DFT results

We ran DFT (PBEsol) on the (0 1 0) orthorhombic RhCu5Al6 surface in Cmmm, orthorhombic (18.9 Å film) and found that its calculated energy band gap is 0.00 eV.
When tetragonal Ga4SiGeSe2 in I-4, tetragonal is calculated with GW (G₀W₀@r2SCAN), the calculated energy band gap is 1.69 eV.
We ran hybrid DFT (HSE06) on Sr5O4 in I4/m and found that its calculated energy band gap is 0.56 eV.
When the (0 1 0) monoclinic K2HOBr surface in P2_1/m, monoclinic (4.2 Å film) is calculated with hybrid DFT (HSE06), the calculated energy band gap is 4.68 eV.
When the (1 0 0) tetragonal Mg2ScZn surface in I4/mmm, tetragonal (11.3 Å film) is calculated with SOGGA, the calculated energy band gap is 0.00 eV.
We ran r2SCAN+rVV10 on an ultrathin sheet of CdCl2-type CoCl2 (1 layer) and found that its calculated energy band gap is 1.51 eV. When CoCl2 (R-3m) is measured, the band gap is 3.9 eV (film, 1 layer, scanning tunnelling spectroscopy at low temperature).
When the (11-20) surface of Ni2SnSb in P-6m2 (7.8 Å film) is calculated with vdW-DF, the calculated energy band gap is 0.00 eV.
We ran hybrid DFT (HSE06) on the (0 1 0) orthorhombic Mo2C surface in Pnnm, orthorhombic (7.8 Å film) and found that its calculated energy band gap is 0.00 eV. In the lab, bulk MoC0.5 (alloy, β, hexagonal, P63/mmc) shows a band gap of 0 eV (a metal, no gap).